Computed values

Ca6MgZn5 [Cmmm] by DFT (r2SCAN) -> colour CIELAB (L*) 79, colour CIELAB (a*) -3, colour CIELAB (b*) -4, colour CIELAB (C*) 5
RbLiGa2H8 [R-3] by DFT (r2SCAN) -> energy above hull 10 meV/atom, cohesive energy 2.43 eV/atom, density 2.40 g/cm³
CsYMnS3 [Cmcm] by r2SCAN+rVV10 shifted to the HSE06 gap -> refractive index at long wavelengths 2.15, electronic permittivity 4.63, refractive index at 589 nm 2.25, birefringence at long wavelengths 0.161, birefringence at 589 nm 0.214, Abbe number 14
Se [Cc] by r2SCAN+rVV10 -> electrons per atom (filled shells, Se 4p) 4.1, band centre from the valence band top (filled shells, Se 4p) -3.02 eV
Hf3TiN [Pm-3m] by DFT (r2SCAN) -> volume 17.5 Å³/atom
Mg16PtAl12 [Cm] by DFT (r2SCAN) -> elastic constant (C44) 36.9 GPa, elastic constant (C55) 27.4 GPa, elastic constant (C66) 21.0 GPa, elastic constant (C15) -1.6 GPa, elastic constant (C25) -0.5 GPa, elastic constant (C35) -3.6 GPa
C15H14BrNO4 [P1] by r2SCAN+rVV10 shifted to the HSE06 gap -> onset of direct absorption at 1 per μm 5.62 eV, calculated onset above band gap 0.01 eV, onset of direct absorption at 10 per μm 5.79 eV, direct absorption at 589 nm 0.00 per μm, efficiency of an ideal solar cell 0.5 μm thick by direct absorption 0.0 %
Na4NiCo3O8 [R-3m] by r2SCAN+U -> magnetic moment 0.06 μB/atom
TlAgCu2F8 [I422] by DFT (r2SCAN) -> energy above hull 1 meV/atom, cohesive energy 3.44 eV/atom, density 6.41 g/cm³, formation energy with spin-orbit coupling -1.776 eV/atom
K2ScTe3O12 [R-3m] by DFT (r2SCAN) -> volume 15.0 Å³/atom
Zr4CoAl [I422] by DFT (r2SCAN) -> colour CIELAB (L*) 80, colour CIELAB (a*) 1, colour CIELAB (b*) 2, colour CIELAB (C*) 2
LaBr3 [Cmcm] by r2SCAN+rVV10 -> volume 30.7 Å³/atom [measured: LaBr3 (P63/m): volume 30.98 Å³/atom (diffraction)]
C12H23BrO3 [P-1] by r2SCAN+rVV10 -> electron mass (along a) 0.72 m_e
orthorhombic Ba2P2O7 by r2SCAN shifted to the HSE06 gap -> refractive index at 589 nm (along a) 1.63, refractive index at 589 nm (along b) 1.64, refractive index at 589 nm (along c) 1.63
alpha-Zn3P2 by DFT (r2SCAN) -> gap slope with pressure -4.5 meV/GPa, calculated gap slope with log volume 0.33 eV, calculated least direct gap slope with log volume 0.33 eV, hydrostatic bulk modulus 73.7 GPa
AgAlTe2 [Pmn21] by GW (G0W0@r2SCAN) -> quasiparticle weight at valence top 0.75, quasiparticle weight at conduction bottom 0.77
Ba4Hf3S10 [I4/mmm] by r2SCAN + SOC -> valence spin splitting 0.00 meV, valence spin splitting coefficient α 0.00 eV Å, conduction spin splitting 0.00 meV, conduction spin splitting coefficient α 0.00 eV Å
NaAg3F4 [Pmmn] by r2SCAN shifted to the HSE06 gap -> refractive index at 589 nm (along a) 1.78, refractive index at 589 nm (along b) 1.77, refractive index at 589 nm (along c) 1.73
RhPd2Zn3Ga3 [P-62m] by DFT (r2SCAN) -> states at the Fermi level 0.44 per eV per atom
NaCu3O2 [Ibam] by DFT (r2SCAN) -> quadrupole coupling size (O) 2.86 MHz, highest NQR line (O) 0.819 MHz
Ta6Nb3Ru [P21/m] by DFT (r2SCAN) -> mean Bader charge (Ta) 0.16 e, mean Bader charge (Nb) 0.15 e, mean Bader charge (Ru) -1.37 e
Re2PCl13 [P21/m] by r2SCAN+rVV10 -> formation energy -0.92 eV/atom
Sr3In2Si4 [C2/m] by hybrid DFT (HSE06) -> calculated band gap 0.00 eV
TiPd2Zn2In [P-3m1] by DFT (r2SCAN) -> elastic constant (C11) 212 GPa, elastic constant (C12) 117 GPa, elastic constant (C13) 75.7 GPa, elastic constant (C33) 143 GPa, elastic constant (C44) 24.9 GPa, elastic constant (C14) 34.2 GPa